HSE06 gives a neutral As vacancy defect (Vac_{As}) in AsCa2MgP (space group Cmc2_1, no. 36) (simulation box of 30 atoms) a calculated max. energy gap near EF of 0.728 eV, a calculated gap between the highest occupied and lowest unoccupied levels of 0.186 eV, a net spin magnetisation per cell of 1 μB and a largest atomic spin magnetic moment of 0.041 μB.

HSE06 predicts that P substituting for O (site 1 of 4) in K3V5O14 (space group P31m) (1 in 28) (remark: doubtful) has a calculated max. energy gap near EF of 1.058 eV.

DD-r2SCANH predicts that Ge4O9Sn (space group C2, no. 5) has a calculated max. energy gap near EF of 5.573 eV and a calculated gap between the highest occupied and lowest unoccupied levels of 5.573 eV.

r2SCAN+D3(BJ) gives Bi substituting for Te in Ga4TeSe3 (space group Pmn21) (1 in 4) a calculated max. energy gap near EF of 0.327 eV and a calculated gap between the highest occupied and lowest unoccupied levels of 0.000 eV.

DD-RSH-CAM gives alpha-gallia a calculated max. energy gap near EF of 6.104 eV and a calculated gap between the highest occupied and lowest unoccupied levels of 6.104 eV. When it is measured, the band gap is 5.1 eV (α, corundum).

MS1 predicts that IrLi2Na2O4 (space group C2/m, no. 12) has a calculated max. energy gap near EF of 1.489 eV and a calculated gap between the highest occupied and lowest unoccupied levels of 0.082 eV.

HSE06+D3(BJ) gives WMoS2Se2 (space group P3m1) a calculated max. energy gap near EF of 1.135 eV and a calculated gap between the highest occupied and lowest unoccupied levels of 1.135 eV. Experiment gives WMoS2Se2 (alloy, P63/mmc) an optical gap of 1.74 eV (nanostructure, UV-Vis absorbance).

SCAN0 predicts that a substitutional Sn impurity at the Al site (Sn_{Al}) in AlBBaF2O3 (space group P-62c, no. 190) (1 of 6 replaced) has a calculated max. energy gap near EF of 4.054 eV, a calculated gap between the highest occupied and lowest unoccupied levels of 2.529 eV, a net spin magnetisation per cell of 1 μB and a largest atomic spin magnetic moment of 0.318 μB. As measured, undoped AlBBaF2O3 (P-62c) has an optical gap of 7.52 eV (UV absorption edge).

HSE12s predicts that a neutral Cd vacancy defect (Vac_{Cd}) (site 1 of 3) in Cd3Pb4Se8Sn (space group Pm, no. 6) (simulation box of 32 atoms) has a calculated max. energy gap near EF of 0.507 eV and a calculated gap between the highest occupied and lowest unoccupied levels of 0.507 eV.

ωB97X gives Cd substituting for Tl in Tl2ZrBr6 (space group C2/m) (1 in 8) (remark: doubtful) a calculated max. energy gap near EF of 5.282 eV.

DD-r2SCANH predicts that a substitutional Cr impurity at the Hf site (Cr_{Hf}) in CdI2-type hafnium disulphide (1 of 9 replaced) (remark: doubtful: the moment doesn't fit the electron count, so bands are partly filled on this k-mesh) has a calculated max. energy gap near EF of 1.563 eV, a calculated gap between the highest occupied and lowest unoccupied levels of 0.000 eV, a net spin magnetisation per cell of 2.25 μB and a largest atomic spin magnetic moment of 3.056 μB. In the lab, undoped HfS2 (CdI2-type layered hexagonal, P-3m1) shows a band gap of 2.01 eV (single crystal, 300 K, optical absorption).

HSE06 gives BGaInP3 (space group Cm, no. 8) a calculated max. energy gap near EF of 1.216 eV and a calculated gap between the highest occupied and lowest unoccupied levels of 1.216 eV.

HSE06 gives a neutral Te vacancy defect (Vac_{Te}) in CdMg2O6Te (space group R3, no. 146) (simulation box of 40 atoms) (remark: doubtful) a calculated max. energy gap near EF of 2.231 eV.

HSE06 gives Al2Fe3W2 (space group R3m, no. 160) a calculated max. energy gap near EF of 0.549 eV and a calculated gap between the highest occupied and lowest unoccupied levels of 0.549 eV.

RS-DDH predicts that a substitutional Lu impurity at the Ta site (Lu_{Ta}) in beta-NOTa (space group P2_1/c, no. 14) (with 6.25% lutetium) has a calculated max. energy gap near EF of 1.868 eV, a calculated gap between the highest occupied and lowest unoccupied levels of 0.477 eV, a net spin magnetisation per cell of 2 μB and a largest atomic spin magnetic moment of 0.457 μB. In the lab, undoped NOTa (P21/c) shows a band gap of 2.5 eV (approximate value).

HSE06 predicts that Cs2F4O2W (space group C2/m, no. 12) has a calculated max. energy gap near EF of 4.168 eV and a calculated gap between the highest occupied and lowest unoccupied levels of 4.168 eV.

GW (G₀W₀@r2SCAN) gives a substitutional Se impurity at the S site (Se_{S}) in sulfuric anhydride (space group P2_1/c, no. 14) (1 of 8 replaced) a calculated max. energy gap near EF of 7.471 eV and a calculated gap between the highest occupied and lowest unoccupied levels of 7.471 eV.

LDA predicts that molybdic oxide-II has a calculated max. energy gap near EF of 1.868 eV and a calculated gap between the highest occupied and lowest unoccupied levels of 1.868 eV. In the lab, MoO3 (Pnma) shows a band gap of 2.8 eV (powder, diffuse reflectance).

r2SCANh predicts that a neutral S vacancy defect (Vac_{S}) (next to 3 Sn) in Pt2S2Se4Sn (space group P3m1, no. 156) (simulation box of 36 atoms) (remark: doubtful) has a calculated max. energy gap near EF of 0.463 eV and a calculated gap between the highest occupied and lowest unoccupied levels of 0.463 eV.

GW (G₀W₀@r2SCAN) predicts that a neutral S vacancy (site 1 of 2) in Sb6S2Se4Te3 (space group P1) (30-atom cell) (remark: doubtful) has a calculated max. energy gap near EF of 0.405 eV and a calculated gap between the highest occupied and lowest unoccupied levels of 0.405 eV.

LDA gives LuCd8S9 (space group R3m) (far pair) a calculated max. energy gap near EF of 1.095 eV and a calculated gap between the highest occupied and lowest unoccupied levels of 0.000 eV.

r2SCAN+D3(BJ) predicts that a substitutional Nb impurity at the Ti site (Nb_{Ti}) in O8TiZr3 (space group P-43m, no. 215) (1 of 4 replaced) (remark: doubtful: the run may have ended in a false, metastable or unconverged electronic or spin state) has a calculated max. energy gap near EF of 3.685 eV and a calculated gap between the highest occupied and lowest unoccupied levels of 0.000 eV.

HSE06+D3(BJ) gives a neutral Al vacancy defect (Va_{Al}) in Al2Cl8V (space group C2/c, no. 15) (simulation box of 44 atoms) (remark: doubtful) a calculated max. energy gap near EF of 1.631 eV.

HSE06+D3(BJ) gives In7GaSe7S (space group Pm) a calculated max. energy gap near EF of 1.237 eV and a calculated gap between the highest occupied and lowest unoccupied levels of 1.237 eV.